DFT results

PW91 run on fluorite-type CoSi2 [Fm-3m], +2% biaxial strain in the (001) plane, other dimensions held finished: lowest optical phonon frequency at Γ (imaginary shown as negative) = 289.1 1/cm
MACE-MPA-0 (machine-learned potential) run on CdZn4O5 [Imm2] finished: lowest optical phonon frequency at Γ (imaginary shown as negative) = 58.76 1/cm
PBE+D3(BJ) run on Ga2 Se1 Te1 [P6̄m2], at a pressure of 8 GPa finished: lowest optical phonon frequency at Γ (imaginary shown as negative) = 37.18 1/cm
PBEsol run on CaF2 [Fm-3m], +3% uniaxial strain along [001], other dimensions held finished: lowest optical phonon frequency at Γ (imaginary shown as negative) = 233.1 1/cm, ⟨ε∞⟩ = 2.295 [measured: unstrained CaF2 (fluorite, Fm-3m): electronic permittivity 2.05 (300 K, FT-IR reflectivity and transmittance with Lorentz fit)]
SevenNet-l3i5 (machine-learned potential) run on ScTaO4 [Cmc21] finished: lowest optical phonon frequency at Γ (imaginary shown as negative) = 28.45 1/cm
PBEsol run on In1 O3 Sc1 [R3c], at a pressure of 6 GPa finished: lowest optical phonon frequency at Γ (imaginary shown as negative) = 145.7 1/cm, ⟨ε∞⟩ = 4.747, static refractive index n(0) averaged over directions = 2.179, ne − no = -0.076
SevenNet-l3i5+D3(BJ) (machine-learned potential) run on Ag1 Bi1 O2 [P4mm] finished: lowest optical phonon frequency at Γ (imaginary shown as negative) = 89.66 1/cm
PBE run on Al1 In1 [P4/mmm], uniaxial strain ε = +1.5% along [001] finished: lowest optical phonon frequency at Γ (imaginary shown as negative) = 96.93 1/cm
PBEsol run on C1 Ge2 O2, freestanding sheet, in-plane strain: -1.5%, biaxial finished: lowest optical phonon frequency at Γ (imaginary shown as negative) = 161.1 1/cm
PET-MAD-S 1.6 (machine-learned potential) run on Pd1 Si2 Ti1 [Pmc2₁] finished: lowest optical phonon frequency at Γ (imaginary shown as negative) = 65.20 1/cm
PET-OMat-S (machine-learned potential) run on Co2 Fe3 Ti1 [Cmmm] finished: lowest optical phonon frequency at Γ (imaginary shown as negative) = 127.6 1/cm
PBEsol run on Mo1 N2 Ti1 [P3̄m1] finished: lowest optical phonon frequency at Γ (imaginary shown as negative) = 234.4 1/cm
PBE run on t-zirconia, +3% (001) biaxial strain, out-of-plane dimension fixed finished: lowest optical phonon frequency at Γ (imaginary shown as negative) = -58.52 1/cm, ⟨ε∞⟩ = 5.538, static refractive index n(0) averaged over directions = 2.353, ne − no = -0.234 [measured: ZrO2 (tetragonal, P42/nmc): refractive index 2.05 (film, visible region, approximate); unstrained ZrO2 (baddeleyite, P21/c): size of the birefringence 0.07 (greatest minus least index); unstrained ZrO2 (tetragonal, P42/nmc): electronic permittivity 4.9 (average over directions)]
MACE-MPA-0 (machine-learned potential) run on Ga1 N2 Y1 [R3̄m] finished: lowest optical phonon frequency at Γ (imaginary shown as negative) = 89.18 1/cm
PET-OMat-S (machine-learned potential) run on Gd1 La1 Pd4 [F4̄3m] finished: lowest optical phonon frequency at Γ (imaginary shown as negative) = 35.25 1/cm
revPBE run on α-quartz SiO2 [P3221], -2% biaxial strain in the (0001) plane finished: lowest optical phonon frequency at Γ (imaginary shown as negative) = 120.8 1/cm
GFN1-xTB (tight binding) run on Ge3 Si1 [P3m1], shear strain of +2.25% between the [0001] and [112̄0] directions finished: lowest optical phonon frequency at Γ (imaginary shown as negative) = 54.35 1/cm
PET-MAD-S 1.6 (machine-learned potential) run on Ge2 Si5 Sn5 [Pmm2] finished: lowest optical phonon frequency at Γ (imaginary shown as negative) = 40.88 1/cm
PBEsol run on famatinite-type Ga₃AlAs₄, biaxially strained by +0.5% in the (100) plane finished: lowest optical phonon frequency at Γ (imaginary shown as negative) = 75.35 1/cm
EAM (force field) run on Co2 Cu2 Ni1 [Imm2] finished: lowest optical phonon frequency at Γ (imaginary shown as negative) = 99.75 1/cm
SevenNet-l3i5 (machine-learned potential) run on Mg1 Ni2 Si1 [P6₃/mmc] finished: lowest optical phonon frequency at Γ (imaginary shown as negative) = 97.49 1/cm
GFN1-xTB (tight binding) run on B3 Ga1 N3 P1 [Pmm2] finished: lowest optical phonon frequency at Γ (imaginary shown as negative) = -214.3 1/cm
PET-MAD-S 1.6 (machine-learned potential) run on Sc1 Te2 Tl1 [I4/mcm] finished: lowest optical phonon frequency at Γ (imaginary shown as negative) = 19.35 1/cm
PBE run on hexagonal close-packed aluminum finished: lowest optical phonon frequency at Γ (imaginary shown as negative) = 145.4 1/cm